When Mg2SnTe3 [P-3m1] is calculated with DFT (PBEsol) (remark: without LO-TO splitting), the top zone-centre optical mode is 252 cm⁻¹.
We ran r2SCAN+D3(BJ)-ATM on 2H-YCuO2 (remark: without LO-TO splitting) and found that its top zone-centre optical mode is 739 cm⁻¹.
When MgZn2Sb2 [No. 164] is calculated with SevenNet-l3i5 (machine-learned potential) (remark: without LO-TO splitting), the top zone-centre optical mode is 138 cm⁻¹.
We ran PET-OMat-S (machine-learned potential) on FeV [Pm-3m] (remark: without LO-TO splitting) and found that its top zone-centre optical mode is 203 cm⁻¹.
When Cd3HgS2Se2 [R3m] is calculated with hybrid DFT (HSE06) (remark: without LO-TO splitting), the top zone-centre optical mode is 283 cm⁻¹.
We ran DFT (r2SCAN) on Cu2AlBS4 [No. 82] (remark: without LO-TO splitting) and found that its top zone-centre optical mode is 604 cm⁻¹.
We ran GFN1-xTB (tight binding) on In6N5As [No. 157] (remark: without LO-TO splitting) and found that its top zone-centre optical mode is 432 cm⁻¹.
When MnPt5 [No. 123] is calculated with DFT (r2SCAN) (remark: not the ground state; without LO-TO splitting), the top zone-centre optical mode is 241 cm⁻¹.
As measured, HfO2 (P21/c) has a highest zone-centre phonon of 773 cm⁻¹ (Raman scattering). When hafnium oxide [No. 62] is calculated with DFT (r2SCAN) (remark: without LO-TO splitting), the top zone-centre optical mode is 684 cm⁻¹.
We ran DFT (PBEsol) on PtAl5 [No. 140] (remark: without LO-TO splitting) and found that its top zone-centre optical mode is 455 cm⁻¹.
When RuAl2 [Fddd] (-2% biaxial strain in the (001) plane) is calculated with DFT (PBEsol) (remark: without LO-TO splitting), the top zone-centre optical mode is 478 cm⁻¹.
When Al2BAs3 [No. 156] (uniaxial strain ∥ [0001]: -1%) is calculated with DFT (r2SCAN) (remark: without LO-TO splitting), the top zone-centre optical mode is 645 cm⁻¹.